Computed values

crystal & symmetry & system & theory & remark & result & experiment \\
\hline
ScRhPt2 intermetallic & P4/mmm & using the ScRhAu2 cell parameters & DFT (r2SCAN) & - & average distance from each atom to its closest neighbor 2.799 Å; mean Pt-site bond distance (CN = 12) 2.862 Å & - \\
chalcopyrite MgSiAs2 & I-42d & - & DD-RSH-CAM & - & calculated smallest direct gap 1.839 eV & band gap 1.83 eV \\
Mg2Y3Al intermetallic & P-3m1 & using the Mg2Y3In cell parameters & hybrid DFT (HSE06) & - & calculated electronic band gap 0.00 eV & - \\
ZrAuAg2 intermetallic & I-4m2 & - & DFT (LDA) & - & D(E) averaged from about 0.2 eV below to about 0.2 eV above EF 0.665 states/eV per atom; average Fermi velocity 4.195 10⁵ m/s & - \\
In3Ga2AsP4 & Imm2 & - & DFT-PBEsol & without LO-TO splitting & highest-frequency Γ mode without LO–TO splitting 346 cm-1 & - \\
TaH (tantalum monohydride) & Cccm & - & DFT (r2SCAN) & - & volume per atom 10.2 Å3/atom & - \\
barium strontium beryllium arsenide BaSrBeAs2 & Cm & - & r2SCAN+SOC & - & volume per atom 28.8 Å3/atom & - \\
hexagonal tungsten mononitride & P-6m2 & sheared by +0.75% between the [0001] and [1-100] axes & HISS & - & softest optical mode frequency at q = 0 (negative if unstable) 498.7 cm-1 & - \\
GaAl3N3P & Cm & (010) biaxial strain, ε∥ = +3%, ε⊥ = 0 & DFT (LDA) & - & D(E) averaged from about 0.2 eV below to about 0.2 eV above EF 0.072 states/eV per atom; strain-induced change in total energy 22.65 meV/atom; mean in-plane normal stress in the tension-positive convention 8.851 GPa & - \\
V3Mo2 intermetallic & R-3m & -1.5% strain applied along the [0001] axis & hybrid DFT (HSE06) & - & D(E) averaged from about 0.2 eV below to about 0.2 eV above EF 0.589 states/eV per atom; strain-induced change in total energy 1.842 meV/atom; axial stress under uniaxial loading (tensile positive) -2.552 GPa & - \\
cubic antiperovskite Sr3PbO & - & under biaxial strain of -2% in the (110) plane & AM05 & - & volume per atom 26.2 Å3/atom & unstrained Sr3PbO (Pm-3m): volume 27.32 Å³/atom (diffraction) \\
MoZn3 intermetallic & P4/mmm & using the TaZn3 cell parameters & DFT (LDA) & - & D(E) averaged from about 0.2 eV below to about 0.2 eV above EF 0.759 states/eV per atom; average Fermi velocity 3.622 10⁵ m/s & - \\
SrNi2As2 & I4/mmm & +3% biaxial strain in the (100) plane & hybrid DFT (HSE06) & - & volume per atom 18.3 Å3/atom & - \\
Zr6AlC & R-3 & on the lattice of Zr6AlO & DFT-PBEsol & - & D(E) averaged from about 0.2 eV below to about 0.2 eV above EF 0.987 states/eV per atom & - \\
KLaS2 & R-3m & -1.5% uniaxial strain along [1-100] & DFT (r2SCAN) & without LO-TO splitting & highest-frequency Γ mode without LO–TO splitting 246 cm-1 & - \\
MgHf2B6 & P6/mmm & - & PET-MAD-S 1.6 (machine-learned potential) & - & heat of formation -0.78 eV/atom & - \\